Simulation summary

r²SCAN run on Si3CSn2 (No. 8), (010) face, thickness t = 5.8 Å finished: vacuum work function = 4.93 eV
GGA-PBEsol run on Cu3Au-type TiPt3, (311) face, thickness t = 4.7 Å finished: vacuum work function = 4.95 eV; vs experiment: TiPt3 (Pm-3m): work function 5.02 eV (single crystal, (111) face, ultraviolet photoelectron spectroscopy)
r²SCAN run on Ba2HfZrS6 (P4mm) finished: theoretical energy band gap = 0.88 eV
GGA-PBEsol run on ZrNbAlC (No. 186), point defect Ge(Al), 1-in-8 replacement finished: substitution energy = -0.45 eV
r²SCAN run on ThNpO2Se2 (Imma) finished: magnetic moment per atom = 0.50 Bohr magnetons per atom
r²SCAN+D3(BJ) run on LaYGa2Al2 (P-3m1), neutral Al vacancy, 24-atom cell finished: DOS near E_F (about ±0.4 eV) = 0.569 states/eV per atom
DFT-LDA run on B4PAsSb2 (No. 160), point defect Si(As), 1-in-4 replacement finished: theoretical largest energy gap near the Fermi level = 0.492 eV, theoretical HOMO-LUMO gap = 0.000 eV
GGA-PBEsol run on V4CuTe8 (No. 216), (001) face, thickness t = 5.4 Å finished: DOS near E_F (about ±0.2 eV) = 0.622 states/eV per atom, DOS spin polarization near E_F = -7.48 %, largest local spin magnetic moment μ_spin = 0.950 Bohr magnetons
DFT-LDA run on MgYGaS4 (Imma), neutral Mg-on-Ga antisite, 28-atom cell (remark: doubtful) finished: total spin moment per cell = 0.000 Bohr magnetons, largest local spin magnetic moment μ_spin = 0.000 Bohr magnetons
GGA-PBEsol run on PtPdSi2 (No. 26), point defect Ge(Si) (next to 2 Pd, 4 Pt and 2 Si), 25% Ge-doped finished: DOS near E_F (about ±0.4 eV) = 0.259 states/eV per atom
DD-RSH-CAM run on delafossite CuAlO2 (No. 166), point defect In(Al), 1-in-13 replacement finished: theoretical largest energy gap near the Fermi level = 4.229 eV, theoretical HOMO-LUMO gap = 4.229 eV
HSE run on β-Si3N4, point defect Cr(Si), 1-in-12 replacement finished: theoretical HOMO-LUMO gap = 2.672 eV, total spin moment per cell = 2 Bohr magnetons, largest local spin magnetic moment μ_spin = 1.941 Bohr magnetons
GGA-PBEsol run on CaYO2Cl (No. 12) finished: effective mass of electrons = 0.44 mₑ
r²SCAN run on Cu2GeTeSe2 (No. 36) finished: median photon energy hν for optical transitions = 2.451 eV, mixing enthalpy with respect to Cmc21 Cu2GeSe3 and Cmc21 Cu2GeTe3 = 2.167 meV atom⁻¹
GGA-PBEsol run on Yb2FeS4 thiospinel, point defect V(Fe)^0, simulation box of 28 atoms finished: average nearest-neighbor outward relaxation at the defect site = 0.170 angstrom, maximum host-atom displacement = 0.172 angstrom
HSE run on Fe5Si (P-3m1), (10-10) surface, 10.2 Å film (remark: doubtful) finished: vacuum work function = 4.07 eV
r²SCAN+D3(BJ)-ATM run on Rh4CuZnGa2 (No. 123), point defect Ag(Cu), 1-in-4 replacement finished: substitution energy = 0.97 eV
GGA-PBEsol run on UCo2Si2 (No. 69), point defect V(Co)^0, simulation box of 30 atoms finished: DOS near E_F (about ±0.4 eV) = 1.578 states/eV per atom, DOS spin polarization near E_F = 2.69 %, total spin moment per cell = 1.412 Bohr magnetons, largest local spin magnetic moment μ_spin = 1.243 Bohr magnetons
GGA-PBEsol run on Mg2Hf2Pt3 (No. 8) (remark: doubtful: it relaxed to a cell whose proportions differ from the given one's by over 8%) finished: atomic volume = 18.2 A^3/atom
r²SCAN+D3(BJ)-ATM run on TlTaSe3 (No. 62), (001) face, thickness t = 22.1 Å finished: electron affinity χ = 4.78 eV
optB88-vdW run on CaSn2Te3, thin film exposing the (001) face, film thickness ~13 Å, {110}-oriented with respect to the parent cubic axes, S in place of the outermost Te finished: IP = 5.16 eV
WC run on Pt2AuSn4, (0001) film, about 9 Å thick (on the ordered crystal's own axes) finished: DOS near E_F (about ±0.2 eV) = 0.615 states/eV per atom
HSEsol run on Mg4S2SeTe (No. 99) finished: theoretical energy band gap = 1.78 eV
DFT-LDA run on BaPdIn (No. 12), (010) face, thickness t = 4.7 Å finished: DOS near E_F (about ±0.2 eV) = 0.553 states/eV per atom
GGA-PBEsol run on Co6PdPtNi (Cm) finished: density = 11.47 g/cm3, average nearest-neighbour interatomic distance = 2.437 angstrom, a = 10.72 angstrom, cell length b = 3.575 angstrom, lattice parameter c = 5.679 angstrom, β (conventional cell) = 108.2 degrees
MS-B86bl run on RhPd5 (No. 123), (101) face, thickness t = 8.0 Å finished: vacuum work function = 4.66 eV
HSE run on LiCl (No. 194), (11-20) face, thickness t = 10.6 Å finished: theoretical smallest valence-to-conduction band gap at the same k-point = 7.411 eV; vs experiment: bulk LiCl (Fm-3m): band gap 9.4 eV
GGA-PBEsol run on LaZn5Ga2 (No. 71), (100) face, thickness t = 10.1 Å finished: vacuum work function = 4.16 eV
r²SCAN run on La4Ir2Rh (No. 12), (110) face, thickness t = 12.2 Å finished: average nearest-neighbour interatomic distance = 2.775 angstrom, vertical distance between the film's topmost and bottommost nuclei = 10.96 angstrom, min. internuclear distance = 2.707 angstrom
HSE run on CoAl2TeO8 (Cmmm), (100) surface, 9.2 Å film (remark: doubtful) finished: IP = 6.85 eV
r²SCAN+D3(BJ) run on Ba2Nb13AgO18 (No. 42) finished: DOS near E_F (about ±0.4 eV) = 0.289 states/eV per atom
r²SCAN run on YScN2 (Pmm2), neutral Sc vacancy (site 2 of 4), 32-atom cell (remark: doubtful: the moment doesn't fit the electron count, so bands are partly filled on this k-mesh) finished: total spin moment per cell = 2.132 Bohr magnetons, largest local spin magnetic moment μ_spin = 0.318 Bohr magnetons